DFT results

* RhTa₄ in I4/m: DFT (PBEsol) enthalpy of formation -0.22 eV atom⁻¹
* BeIn2SnAs2P2 in C2, at 3 GPa: DFT-LDA average volume per atom 22.2 Å³ per atom
* Al₂In₂SbAs₃ in P4̄m2: HSE06 hybrid DFT average volume per atom 27.0 Å³ per atom
* AlGa₂PtLa in Imm2: DFT (PBEsol) enthalpy of formation -0.87 eV atom⁻¹
* Zr2CSi in P63/mmc: r2SCAN meta-GGA (remark: without LO-TO splitting) ω_max(Γ) 544 cm-1
* scheelite-type lutetium orthovanadate in I4₁/a: HSE06 hybrid DFT computed Eg 4.18 eV [expt.: LuVO4 (I41/amd): band gap = 3.76 eV (optical absorption)]
* calcium metatantalate (CaTa₂O₆) in C2/m: PET-OMAD-S (machine-learned potential) lowest ω_opt(Γ) (< 0 if imaginary) 112.5 cm-1, lattice thermal conductivity (κxx + κyy + κzz)/3 at room temperature 5.978 W/(m·K), directionally averaged lattice thermal conductivity at room temperature without isotope scattering 5.990 W/(m·K)
* LiN3 in C2/m: sX-LDA computed min. direct gap 4.813 eV
* Na₂K₄AsP in P6̄m2: WC average volume per atom 30.9 Å³ per atom
* AgCo₂Ti₂ in Immm: EAM (force field) (remark: doubtful: it relaxed to a cell whose proportions differ from the given one's by over 8%) lowest ω_opt(Γ) (< 0 if imaginary) -82.07 cm-1
* Ag₄LiCl₅ in I4/m: DFT (PBEsol) computed Eg 1.06 eV
* lithium niobite (LiNbO₂), -3% [112̄0] uniaxial strain: DFT (PBEsol) (remark: without LO-TO splitting) ω_max(Γ) 719 cm-1
* potassium hexafluorotantalate (KTaF₆) in R3̄m: r2SCAN meta-GGA volumetric mass density 4.465 g/cm3, avg. NN distance rNN 2.021 Å, lattice constant a 7.553 Å, cell length c 7.544 Å, average distance from the K site to its 12 nearest neighbors 2.942 Å
* CuAg in P-3m1: HSE06 hybrid DFT computed Eg 0.00 eV
* ordered AlAs₀.₅Sb₀.₅ in R3m, +3% strain along the [0001] axis, no transverse cell relaxation: TPSSh computed min. direct gap 1.048 eV
* NiRh₂MgC in P4/mmm, -0.8% (110) biaxial strain: HISS computed Eg 0.00 eV
* InV₅ in Cmmm: HSE06 hybrid DFT average DOS within approximately ±0.4 eV of the Fermi level 0.533 states/eV per atom
* CsK2InCl6 in R3: PET-MAD-S 1.6+D3(BJ) (machine-learned potential) C44 5.40 GPa, Hill-averaged Poisson ratio 0.403, aggregate compressional wave velocity VP 2.870 km/s, isotropic aggregate VS 1.157 km/s, elastic Debye temperature θD 121.1 K
* ordered Sc₀.₂₅Al₀.₇₅N in R3m, +1.5% (0001) biaxial strain: HSEsol computed min. direct gap 4.358 eV
* In₂SiGeS₆ in Cm: r²SCAN+D3(BJ) average high-frequency dielectric constant 6.616, direction-averaged n(0) 2.572
* In₂AuAg in P3̄m1: DFT (PBEsol) average DOS within approximately ±0.2 eV of the Fermi level 0.411 states/eV per atom, average Fermi velocity 10.34 10⁵ m/s, C11 74.91 GPa, C12 80.47 GPa, C13 66.18 GPa, C33 121.0 GPa
* HfCo2B2 in I4/mmm: MACE-MPA-0 (machine-learned potential) lowest ω_opt(Γ) (< 0 if imaginary) 156.8 cm-1
* Li2H4O2BrI in Pmm2, -0.5% uniaxial strain along [001]: DFT (PBEsol) (remark: without LO-TO splitting) ω_max(Γ) 3350 cm-1
* Ag₄Pt₃Pd₂ in Fmm2: DFT (PBEsol) average DOS within approximately ±0.4 eV of the Fermi level 0.775 states/eV per atom, Hill shear modulus 58.20 GPa, E_Hill 158.1 GPa, maximum zone-centre phonon frequency ω_max of the modelled cell 188.5 cm-1, mixing energy relative to Pd₅Ag₄ and Pt₅Ag₄ in the I4/mmm structure 3.398 meV atom⁻¹, Hill-averaged Poisson ratio 0.358
* TiSi₂C₃ in P3m1, at 15 GPa: r2SCAN meta-GGA computed Eg 1.48 eV
* CdSnSb2 in I-42d, -1.2% biaxial strain in the (100) plane: r2SCAN meta-GGA lowest ω_opt(Γ) (< 0 if imaginary) 33.24 cm-1
* InAl3Sb4 in Cm: r2SCAN meta-GGA volumetric mass density 4.605 g/cm3, avg. NN distance rNN 2.686 Å, lattice constant a 14.70 Å, b 4.430 Å, cell length c 7.679 Å, β angle of the conventional unit cell 99.98 deg
* In4Se3S in R3m: PET-MAD-S 1.6+D3(BJ) (machine-learned potential) average volume per atom 28.4 Å³ per atom
* Sn2CSi5 in Cmm2: HSE06 hybrid DFT (remark: doubtful: it includes the strain energy of another functional's geometry) enthalpy of formation 0.38 eV atom⁻¹
* GaSc₄As₅ in Imm2: HISS+SOC computed Eg 2.09 eV
* stannite CdAg₂GeSe₄: PET-MAD-S 1.6 (machine-learned potential) C44 19.23 GPa, Hill-averaged Poisson ratio 0.371, aggregate compressional wave velocity VP 3.460 km/s, isotropic aggregate VS 1.565 km/s, elastic Debye temperature θD 176.4 K
* Al₂PdSe₄ in P4̄2m: r2SCAN meta-GGA volumetric mass density 4.653 g/cm3, avg. NN distance rNN 2.416 Å, lattice constant a 5.273 Å, cell length c 6.113 Å, average distance from the Pd site to its 4 nearest neighbors 2.511 Å